Calculated properties

Formula; Symmetry; Case; Theory; Remark; Result; expt.
LiNaSe; P4/nmm; -; PBEsol on HSE06 bands + spin-orbit coupling; -; "direction-averaged μ_e at 300 K 109.2 cm² V⁻¹ s⁻¹; basal-plane component of the electron mobility tensor at 300 K 106.5 cm² V⁻¹ s⁻¹; electron mobility parallel to c at 300 K 114.5 cm² V⁻¹ s⁻¹"; -
Al₂In₂PSb₃; P4̄m2; -; DFT (LDA); -; average volume per atom 29.0 Å³ per atom; -
ZnBeTe₂; I4̄2d; -; DFT-r2SCAN; -; m_e* 0.35 m_0; -
AlB2-type CrB₂; P6/mmm; -; TM; -; net magnetic moment μ 0.51 μ_B/atom; -
tetragonal NbYO₄; I4₁/a; -; DFT-HSE06; -; theoretical electronic band gap 5.58 eV; NbYO4 (C2/c): band gap = 4.1 eV (powder, absorption edge and luminescence excitation)
Be₂Na₂AsP; Imma; -; r²SCAN+D3(BJ)-ATM; -; average volume per atom 16.1 Å³ per atom; -
ZnMgLi₂N₂; R3m; -; r²SCANh; -; theoretical minimum vertical band gap 2.631 eV; -
ZnHg₄S₅; I4̄m2; constrained to the Cd₄ZnS₅ lattice; SevenNet-0 (machine-learned potential); -; lowest zone-center optical phonon frequency (negative if imaginary) 18.17 cm-1; -
Cs₆B₂SO₅; Pm; -; DFT-r2SCAN; doubtful; hole eff. mass (directional harmonic avg.) 5.486 m_0; -
Zn₃LiPd₂Y₆; I4mm; -; DFT-PBEsol; without LO-TO splitting; highest optical phonon frequency at Γ 338 cm-1; -
Ba₂As; I4/mmm; +1.5% equibiaxial strain in (100); MACE-MPA-0 (machine-learned potential); without LO-TO splitting; highest optical phonon frequency at Γ 109 cm-1; -
SnMg₂SiN₄; I4̄2m; -; r²SCAN-L; -; average volume per atom 12.1 Å³ per atom; -
NaBa2O6I; Fm-3m; -; DFT-r2SCAN; -; E_form -2.03 eV per atom; -
NiGaSn; F-43m; -; DFT (LDA); -; lowest zone-center optical phonon frequency (negative if imaginary) 158.2 cm-1; -
HfTi3CN2; Imm2; -; DFT-PBEsol; -; "lowest zone-center optical phonon frequency (negative if imaginary) 202.7 cm-1; EPC constant λ 0.663; 300 K electron mean free path 2.747 nm"; -
Pd₂PtSc; P4/mmm; -; DFT-PBEsol; -; average volume per atom 15.3 Å³ per atom; -
InBNP; R3m; -; PET-OMAD-S (machine-learned potential); -; K_0 131 GPa; -
AlBr₂I; P1̄; at a pressure of 2 GPa; HSE06+D3; -; lowest zone-center optical phonon frequency (negative if imaginary) 36.88 cm-1; -
InBr3; C2/m; -; r²SCAN+rVV10; -; E_form -1.24 eV per atom; formation enthalpy = -97.2 kcal/mol (298 K)
B3 BeS; -; +1% uniaxial deformation along [001]; DFT-r2SCAN; -; average volume per atom 14.5 Å³ per atom; -
Sr2YScAg4Zn2; C222; -; PET-OMat-S (machine-learned potential); -; average volume per atom 25.1 Å³ per atom; -
WNbTaSi₆; P2; -; r²SCAN+SOC; -; average volume per atom 14.1 Å³ per atom; -
Ni₂TaB₂; I4/mmm; constrained to the HfNi₂B₂ lattice; DFT-HSE06; -; density of electronic states g(E) within roughly 0.2 eV on either side of the Fermi level 0.426 states/eV per atom; -
Au₂Mo₃; I4/mmm; -; HSE12; -; theoretical electronic band gap 0.00 eV; -